Computed values

With PET-OMAD-S (machine-learned potential), we obtain for ordered Ge<sub>1.5</sub>Si<sub>0.5</sub>C (P6<sub>3</sub>/mmc) a lowest optical phonon at the zone centre (negative if imaginary) of -49.81 cm⁻¹.
With GGA-PBEsol, we obtain for CaCl<sub>2</sub> (calcium dichloride) (Fm-3m) a volume of 24.2 Å³/atom. In the lab, CaCl2 (Pnnm) shows a volume of 28.09 Å³/atom (diffraction).